First-principles data

According to r²SCAN, Nb12RuAl3 (Pmmm) has an interband ε2 (0.5 eV) of 134, an interband ε2 (0.75 eV) of 74, an interband ε2 (1 eV) of 58, an interband ε2 (1.25 eV) of 50, an interband ε2 (1.5 eV) of 41 and an interband ε2 (2 eV) of 31.

At the r²SCAN level, cubic GaHfIrOs (F-43m, no. 216) shows a nearest neighbours (Hf–Ir) of 2.72 Å, a nearest neighbours (Hf–Os) of 2.72 Å and a nearest neighbours (Os–Ga) of 2.72 Å.

According to r²SCAN, TiV3W4 (Pmmm) has a states at Fermi level with spin-orbit coupling of 1.04 per eV per atom and a cohesive energy with spin-orbit coupling of 6.13 eV/atom.

At the r²SCAN level, rhombohedral AlF6GaK2 (R-3, no. 148) shows a distance to the next valence band of 2.39 eV.

According to r²SCAN, MgPd4Au4 (I4/mmm) has an energy of formation of -0.30 eV per atom.

At the r²SCAN level, Zr3ZnIn (P21/m) shows a mean interband ε2 from 800 to 2500 nm of 39.

According to r²SCAN, hexagonal In3RuSc3Sn2 (P-62m, no. 189) has a wavelength (dip in reflectance) of 660 nm and a reflectance (dip in reflectance) of 45 %.

According to r²SCAN, tetragonal Au5Li2Pt (I4/mmm, no. 139) has an absorption of a small sphere in water (400 to 700 nm) of 22 μm²/μm³ and an absorption of a small sphere in water (700 to 1350 nm) of 3.6 μm²/μm³.

At the r²SCAN level, NbNiB (Cmcm) shows a volume of 11.1 Å³ per atom. In the lab, it shows a volume of 11.41 Å³/atom (diffraction).

According to r²SCAN, CaLaON (P4/mmm) has an elastic constant (C11) of 213 GPa, an elastic constant (C12) of 74.1 GPa, an elastic constant (C13) of 71.2 GPa, an elastic constant (C33) of 234 GPa, an elastic constant (C44) of 75.3 GPa and an elastic constant (C66) of 63.5 GPa.

According to r²SCAN, rhombohedral Co3Ir2 (R-3m, no. 166) has a states at Fermi level with spin-orbit coupling of 1.02 per eV per atom and a cohesive energy with spin-orbit coupling of 5.28 eV/atom.

According to r²SCAN, tetragonal MnNiZn6 (P4/mmm, no. 123) has a volume of 13.2 Å³ per atom.

According to r²SCAN, rhombohedral O6SbSr3 (R-3, no. 148) has an energy of formation of -2.44 eV per atom.

At the r²SCAN level, Fe4Al3 (I4/mmm) shows a plasma frequency of 3.06 eV, a rms Fermi velocity of 3.64 ×10⁵ m/s, a resistivity times mean free path of 22.2 ×10⁻¹⁶ Ω m², a lowest plasma frequency of 2.21 eV, a highest plasma frequency of 3.41 eV and a resistivity times mean free path along best axis of 18.6 ×10⁻¹⁶ Ω m².

According to r²SCAN, Mg3IrZn8 (R3m) has a bulk modulus of 99 GPa.

At the r²SCAN+rVV10 level, K2Pt(SH)6 (P-3) shows a volume of 18.4 Å³ per atom.

According to r²SCAN, orthorhombic AgGaMg (Pmma, no. 51) has an energy of formation of -0.12 eV per atom.

According to r²SCAN, orthorhombic Cu2Mg6Pt (Immm, no. 71) has a permittivity at 633 nm (ε1) of -20 and a permittivity at 633 nm (ε2) of 14.

According to r²SCAN+rVV10, Ag3BiTe4 (Pmn21) has a band centre from the Fermi level (filled shells, Te 5s) of -11.10 eV, an electrons per atom (filled shells, Te 5p) of 4.5 and a band centre from the Fermi level (filled shells, Te 5p) of -2.55 eV.

At the r²SCAN+rVV10 level, monoclinic C9H5N3 (P2_1/c, no. 14) shows a volume of 10.3 Å³ per atom.

According to r²SCAN+U, La2FeSbO7 (Imma) has an electron mass (along c) of 1.8 m_e, an electron mass (along a) of 2.1 m_e and an electron mass (along b) of 2.4 m_e.

At the r²SCAN+U level, MnFe3(PO4)4 (Pm) shows an electron density of states mass of 3.2 m_e, an effective density of conduction states at 300 K of 1.4e+20 per cm³, a distance to the next conduction band of its spin of 0.68 eV, a hole mass of 1.7 m_e, a hole density of states mass of 2.5 m_e and an effective density of valence states at 300 K of 9.7e+19 per cm³.

According to r²SCAN, orthorhombic IrMn5 (Amm2, no. 38) has a shear modulus of 53.8 GPa, a Young's modulus of 139 GPa, a Poisson ratio of 0.29, a density of 9.10 g/cm³, a hydrostatic bulk modulus of 111 GPa and a universal anisotropy index of 0.88.

According to r²SCAN+U shifted to the HSE06 gap, KMn(CO3)(PO4) (P21) has a refractive index at 589 nm (at 14° from a) of 1.80, a refractive index at 589 nm (along b) of 1.82 and a refractive index at 589 nm (at 23° from c) of 2.05.